{"compound": "AgHgSBr", "space_group": "P212121", "method": "HSE06", "calculated band gap Eg [eV]": 2.36}
{"compound": "LiCeMg", "space_group": "P63/mmc", "method": "PBE", "net magnetization [Bohr magnetons per atom]": 0.00}
{"compound": "RaAlSiH", "space_group": "P63mc", "method": "r2SCANh", "calculated band gap Eg [eV]": 0.85}
{"compound": "Mn3Ni2Al", "space_group": "Cmmm", "method": "r2SCAN", "crystallographic density Dx [g/cm3]": 6.53, "energy above the lowest-energy combination of other phases [meV/atom]": 62, "energy of cohesion [eV atom⁻¹]": 4.04, "D(EF) [per eV per atom]": 0.35}
{"compound": "BaPr2NiO5", "space_group": "Immm", "method": "r2SCAN+U", "remark": "4f levels left out", "calculated lowest direct bandgap [eV]": 2.75}
{"compound": "SrAlBO4", "space_group": "P63", "method": "PBE", "net magnetization [Bohr magnetons per atom]": 0.00}
{"compound": "MnVO3", "space_group": "Im-3", "method": "r2SCAN", "cell volume per atom [A^3/atom]": 9.9}
{"compound": "CaEu2Cl2F4", "space_group": "I4/mmm", "method": "r2SCAN", "maximum local moment m_max [μ_B]": 6.76, "saturation magnetisation μ_0M_s [T]": 1.05, "energetic preference for ferromagnetism over the lowest-lying alternative ordering [meV per magnetic atom]": 0.0}
{"compound": "barium magnesium fluoride", "space_group": "Cmc21", "method": "HSE06", "calculated lowest direct bandgap [eV]": 9.23, "crystallographic density Dx [g/cm3]": 4.45, "energy above the lowest-energy combination of other phases [meV/atom]": 2, "observed": "optical gap = 9.5 eV (absorption onset from transmission and excitation spectra), density = 4.539 g/cm³ (orthorhombic, 293 K, X-ray density)"}
{"compound": "KSr2CoO4", "space_group": "C2/c", "method": "r2SCAN+U", "net magnetization [Bohr magnetons per atom]": 0.50}
{"compound": "CaFeO(PO4)", "space_group": "C2/c", "method": "HSE06", "calculated band gap Eg [eV]": 3.42}
{"compound": "CrTaO4", "space_group": "Cmmm", "method": "r2SCAN+U+rVV10", "net magnetization [Bohr magnetons per atom]": 0.00}
{"compound": "Au2ReCl6", "space_group": "I4/m", "method": "r2SCAN+rVV10", "net magnetization [Bohr magnetons per atom]": 0.00}
{"compound": "BaHg2In", "space_group": "Fm-3m", "method": "r2SCAN", "crystallographic density Dx [g/cm3]": 9.23, "energy of cohesion [eV atom⁻¹]": 1.83, "D(EF) [per eV per atom]": 0.50}
{"compound": "Ta4CoSi", "space_group": "I422", "method": "r2SCAN", "formation enthalpy [eV atom⁻¹]": -0.43}
{"compound": "Pu5Ru3", "space_group": "I4/mcm", "method": "PBE", "formation enthalpy [eV atom⁻¹]": -0.10}
{"compound": "KCuZrS3", "space_group": "Cmcm", "method": "HSE06", "calculated band gap Eg [eV]": 1.47, "observed": "band gap = 1.4 eV (powder, diffuse reflectance)"}
{"compound": "SrCaSi", "space_group": "Pnma", "method": "r2SCAN+rVV10", "formation enthalpy [eV atom⁻¹]": -0.56}
{"compound": "bismuth bromide", "space_group": "P213", "method": "PBE", "formation enthalpy [eV atom⁻¹]": -0.70, "observed": "BiBr3 (P21/c): formation enthalpy = -63 kcal/mol (298 K)"}
{"compound": "InNb2CTe2", "space_group": "P-3m1", "method": "r2SCAN", "modulus of rigidity (G) [GPa]": 24, "elastic modulus [GPa]": 62}
{"compound": "ZrO2", "space_group": "Pbcn", "method": "PBE", "K0 [GPa]": 157, "observed": "ZrO2 (phase not stated): bulk modulus = 212 GPa"}
{"compound": "W6Fe7", "space_group": "R-3m", "method": "r2SCAN", "cell volume per atom [A^3/atom]": 13.2}
{"compound": "Rb2CuFeO4", "space_group": "I-4", "method": "PBE", "crystallographic density Dx [g/cm3]": 4.36, "energy above the lowest-energy combination of other phases [meV/atom]": 39, "energy of cohesion [eV atom⁻¹]": 4.02, "D(EF) [per eV per atom]": 0.35}
{"compound": "HB3O5", "space_group": "P21/c", "method": "GW (G0W0@r2SCAN)", "calculated band gap Eg [eV]": 10.51}
{"compound": "YZr5C2N", "space_group": "P3m1", "method": "rev-vdW-DF2", "cell volume per atom [A^3/atom]": 17.4}
{"compound": "MnSO3", "space_group": "R-3", "method": "r2SCAN+U", "calculated lowest direct bandgap [eV]": 4.45}
{"compound": "NbBS", "space_group": "P-3m1", "method": "r2SCAN+rVV10", "net magnetization [Bohr magnetons per atom]": 0.00}
{"compound": "Ba7Se2Cl10", "space_group": "C2/m", "method": "PBE", "net magnetization [Bohr magnetons per atom]": 0.00}
{"compound": "CsTlAg2Te2", "space_group": "P-3m1", "method": "DD-r2SCANH with spin-orbit coupling", "offset of the lowest direct gap above the band gap computed with DD-r²SCANH [eV]": 0.07}
{"compound": "TmAuAl4Ge2", "space_group": "R-3m", "method": "r2SCAN", "remark": "4f levels left out", "calculated band gap Eg [eV]": 0.00}
{"compound": "MnBrCl2", "space_group": "Immm", "method": "r2SCAN+U", "maximum local moment m_max [μ_B]": 4.07, "saturation magnetisation μ_0M_s [T]": 0.00, "magnitude of the spin polarisation P at the Fermi energy [%]": 0.0, "energetic preference for ferromagnetism over the lowest-lying alternative ordering [meV per magnetic atom]": -37}
{"compound": "lithium metatitanate", "space_group": "Fddd", "method": "r2SCAN", "modulus of rigidity (G) [GPa]": 83, "elastic modulus [GPa]": 204}